Simulation summary

Task: estimate the r2SCAN + spin-orbit coupling result for holes in rock-salt NaCl [Fm-3m].
Answer: S (600 K, doping 1e+18 cm⁻³) 823 μV/K, S (600 K, doping 1e+19 cm⁻³) 625 μV/K, S (600 K, doping 1e+20 cm⁻³) 428 μV/K and S (600 K, doping 1e+21 cm⁻³) 244 μV/K

Q: What does r2SCAN + spin-orbit coupling give for Ca₃Te₂Se [Immm, #71]?
A: The ni(900 K) is 1.2e+15 cm⁻³.

Q: What does r2SCAN give for CeN [Fm-3m]?
A: The ω_max is 349 cm-1, the average phonon frequency ⟨ω⟩ is 212 cm-1, the Debye temperature from the mean lattice vibrational frequency is 407 K, the largest gap in the vibrational density of states (VDOS) is 39 cm-1, the zero-point energy correction is 39.5 meV per atom and the specific isochoric heat capacity cv at T = 298 K is 0.294 kJ/(kg K).

Q: What does r2SCAN give for Chevrel-phase Mo₃Te₄?
A: The average linear TEC at T = 1000 K is 8.4 ppm/K.

Experimentally, ZnGeAs2 (I-42d) has a refractive index of 3.5 (experimental value quoted from a compilation).
Task: estimate the r2SCAN result for chalcopyrite ZnGeAs₂.
Answer: ε∞ 13.6, phonon contribution to the static permittivity 1.56, refractive index n 3.68, linear birefringence 0.077, sub-gap reflectivity R 0.328 and electronic polarizability 17.4 Å³ per formula unit

Task: estimate the r2SCAN and PBEsol+U result for MgV₂Se₄ [C2/m, #12].
Answer: ε∞ 21.0, phonon contribution to the static permittivity 2.95, refractive index n 4.58, linear birefringence 2.473, sub-gap reflectivity R 0.412 and electronic polarizability 29.9 Å³ per formula unit

Task: estimate the r2SCAN result for AuO [C2/c, #15] (at 600 K).
Answer: a-axis phonon thermal conductivity κph 8.0 W/(m·K), lattice thermal conductivity κl in the b direction 3.1 W/(m·K) and κph ∥ c 9.0 W/(m·K)

Q: What does HSE06 + spin-orbit coupling give for CB electrons in Mg₂Si₂As₃P [C2, #5]?
A: The (S²σ/τ)_max at room temperature subject to abs(S) ≥ 100 μV/K is 2.4 ×10¹⁰ W/(m K² s), the (S²σ/τ)_max at T = 600 K subject to abs(S) ≥ 100 μV/K is 14 ×10¹⁰ W/(m K² s) and the (S²σ/τ)_max at T = 900 K subject to abs(S) ≥ 100 μV/K is 39 ×10¹⁰ W/(m K² s).